Simulation summary

According to Boltzmann equation in r2SCAN, BeZnSnGeP4 in I-4 (temperature: 300) has a r2SCAN direction-averaged lattice thermal conductivity κ_L at room temperature of 28.6 W m-1 K-1, a lattice thermal conductivity along the least conductive direction at room temperature (BTE, r2SCAN) of 28.20 W m-1 K-1, a ratio of maximum to minimum directional lattice thermal conductivity at room temperature from the Boltzmann transport equation with the r2SCAN functional of 1.02, a r2SCAN BTE mode-averaged phonon linewidth normalized by frequency at room temperature of 0.42 % and a Wigner coherence term as a fraction of the total lattice thermal conductivity at room temperature (r2SCAN, Boltzmann transport) of 0.20 %. According to DFT-r2SCAN, ZnBeGe2N4 in I-4 has a highest principal lattice thermal conductivity (LTC) at room temperature from an r2SCAN phonon BTE calculation of 57.75 W m-1 K-1. According to Boltzmann transport in two models of scattering (r2SCAN's bands fitted to HSE06's, with spin-orbit coupling), PbSn2GeTe4 in Cm (temperature: 600, bands: hse06, doping: 19) has a two-signed thermoelectric power at T = 600 K of 0.0 uV/K. At the DFT (LDA) level, W5Ir2B14 in Cmcm shows a reflectivity at 58.4 nm (TDDFT) of 41.7 %, a reflectivity at 30.4 nm (TDDFT) of 0.82 %, an attenuation length at a wavelength of 58.4 nm from time-dependent DFT of 5.9 nm and an attenuation length at a wavelength of 30.4 nm from time-dependent DFT of 19.8 nm. According to r2SCANh, Cs2LuGaO4 in Cmc21 has a theoretical E_g (direct) of 4.47 eV and a density ρ of 5.51 g cm⁻³. At the DFT-r2SCAN level, VCr3B8 in Pm (spin-orbit: if heavy) shows a r2SCAN resistivity of a square wire of width 8 nm at room temperature, including any spin-orbit correction of 14.2 μΩ·cm. At the DFT-r2SCAN level, Tb5YN4 in P-3m1 (remark: 4f moments left out; the magnetic order is undecided) shows a net magnetic moment μ of 0.00 μB/atom. According to DFT-HSE06, cubic NiO has a highest zone-centre vibrational wavenumber from HSE06, excluding the LO shift of 382 cm-1, an IR intensity of the strongest mode (HSE06) of 1120 km/mol per formula unit, a summed intensity of all IR-active modes per unit volume with the HSE06 hybrid functional of 61.56 km/mol per Å³, a fraction of the total IR intensity in the strongest line (HSE06) of 100 % and a strongest IR-active phonon frequency from the HSE06 hybrid functional of 382 cm-1. Measurements on it find a highest zone-centre phonon of 399 cm⁻¹ (at room temperature, by infrared reflectivity, on a single crystal). At the DFT-PBEsol level, Li3Pd4Al in Im-3m shows a net magnetic moment μ of 0.00 μB/atom. At the DFT-r2SCAN level, the (100) surface of Sb12SiO20 in I-4 shows a surface energy per unit area of 0.25 J/m^2. According to DFT-r2SCAN, CoAlO3 in R-3 has a density ρ of 5.22 g cm⁻³, a formation energy ΔE_cp relative to the most competing phases of 49 meV atom⁻¹ and a cohesive energy of the solid of 5.64 eV/atom. According to r2SCAN+rVV10, Sr2PaP3 in Immm has a shear modulus of 43 GPa and a Young's modulus of 106 GPa.